Simulation summary

Calculations on Cd3ZnTe2Se2 (Pm) (ordering with P1 symmetry, 58% of pairs unlike) with PBEsol yield a reciprocal of the direction-averaged inverse hole effective mass of 0.140 m_e and an E − E(C2 ordering) of 6.238 meV atom⁻¹.
Calculations on Ca4P2ClI (R-3m) with PET-OMat-S+D3(BJ) (machine-learned potential) yield a bulk modulus of 39 GPa.
With PBEsol, we obtain for Ir4CuAl3 (Pmmm) (at 1.5 GPa) a mean atomic volume of 13.1 Å³/atom.
Calculations on Sr3CoBi2O9 (P-3m1) with r2SCAN yield a heat of formation of -1.89 eV atom⁻¹.
Calculations on IrCo5Ag2 (Amm2) with HSE12 yield a theoretical band gap E_g of 0.00 eV.
With rSCAN, we obtain for A15 Cr3Pt (Pm-3n) (+2.25% biaxial strain in the (111) plane, other dimensions held) a mean density of states in a window of roughly ±0.2 eV centred on E_F of 1.515 states/eV per atom.
With r2SCAN+rVV10, we obtain for Y2Ni3ZnGe4 (P-4m2) a mean atomic volume of 16.1 Å³/atom.
With HSE06, we obtain for Fe2NiZnP (P4/mmm) (remark: not the ground state; doubtful: it includes the strain energy of another functional's geometry) a heat of formation of 0.17 eV atom⁻¹.
Calculations on ZrSnS2Se2 (P3m1) with PET-MAD-S 1.6+D3(BJ) (machine-learned potential) yield a mean atomic volume of 24.3 Å³/atom.
Calculations on K2Ti4O9 (C2/m) (+1.2% strain applied along the [010] axis) with SevenNet-l3i5 (machine-learned potential) yield an elastic strain energy of 0.938 meV atom⁻¹ and a σ_uniaxial (tensile > 0) of 1.821 GPa.
With r2SCAN+D3(BJ), we obtain for Xe (Im-3m) (+2.4% shear strain between [001] and [110]) an electron band mass of 0.41 m_e.
With PET-OMat-S (machine-learned potential), we obtain for La2Mg6SiGe (Amm2) a G_H of 33.63 GPa, a VRH-averaged elastic modulus E of 81.44 GPa, a polycrystalline Poisson's ratio ν (Hill average) of 0.211, a longitudinal sound speed in the polycrystalline material of 5.085 km/s, a v_t (polycrystal) of 3.077 km/s and a θ_D^el of 348.6 K.
Calculations on BaLaFeHfO6 (I-4) with HSE06 (remark: not the ground state) yield a photon energy at which the absorption coefficient reaches 10 μm⁻¹ of 4.599 eV, a power reflection coefficient at 589 nm of 12.74 %, a refractive index at 589 nm of 2.110, an imaginary refractive index (589 nm) of 0.000, a refractive index at 193 nm of 2.254 and an imaginary refractive index (193 nm) of 0.537.
Calculations on Ba2SrHgO4 (P2/m) with HSE06 yield a theoretical band gap E_g of 2.50 eV.
With PBEsol, we obtain for Sc2OsAg (P4/mmm) a mass density of 9.047 g/cm³, an average nearest-neighbour interatomic distance of 2.798 Å, a lattice parameter a of 3.203 Å, a unit-cell parameter c of 6.942 Å and an average Os-site bond length (8 nearest neighbors) of 2.739 Å.
With PBEsol, we obtain for Ni3O (P6322) (fixed Ni3N cell) an average nearest-neighbour interatomic distance of 1.894 Å and an average O-site bond length (6 nearest neighbors) of 1.894 Å.
With SevenNet-0 (machine-learned potential), we obtain for La2YIn3Se6 (C2/m) a lowest optical-branch frequency at the BZ center (negative for an imaginary mode) of 32.14 cm^-1.
Calculations on K2TeO2F4 (I4/m) with r2SCAN yield an electron band mass of 0.90 m_e.
As measured, Cu3N (Pm-3m) has a smallest direct gap of 2.22 eV (film, deposited at N2 flow ratio 0.7, 5.0 Pa, Tauc plot). Calculations on anti-ReO3 Cu3N ((110) in-plane biaxial strain of -1.6%) with HSE06 yield a theoretical lowest direct band-gap energy E_dir of 1.401 eV.
Measurements on Ca2FeMoO6 (P21/c) find an ordered moment of 4 μB (for Fe, neutron diffraction). Calculations on Ca2FeMoO6 (Fm-3m) with mBEEF yield a mean density of states in a window of roughly ±0.2 eV centred on E_F of 0.164 states/eV per atom, a spin polarisation near the Fermi level of -100 % and a maximum spin magnetic moment on a single atom of 3.938 Bohr magnetons.
With r2SCAN, we obtain for TaV7 (I4/mmm) (at 4 GPa) a lattice parameter a of 4.248 Å, a unit-cell parameter c of 12.07 Å, a mass density of 8.193 g/cm³, an average nearest-neighbour interatomic distance of 2.579 Å, a shortest Ta–neighbor distance in the first coordination shell of 2.642 Å and a maximum distance from Ta to its first-shell neighbors of 2.642 Å.
Calculations on KAlHf2O6 (Amm2) with r2SCAN yield a heat of formation of -3.14 eV atom⁻¹.
In experiments on unstrained CdSe (zincblende, F-43m), the band gap is 1.7 eV (300 K). Calculations on zinc-blende CdSe ((110) in-plane biaxial strain of +0.8%) with evGW0@r2SCAN yield a theoretical band gap E_g of 1.57 eV.
With HSE06, we obtain for C11b Cr2Al (I4/mmm) (+1.5% uniaxial strain along [001], other dimensions held) a mean density of states in a window of roughly ±0.2 eV centred on E_F of 0.452 states/eV per atom and a mean Fermi velocity ⟨v_F⟩ of 5.048 10⁵ m/s.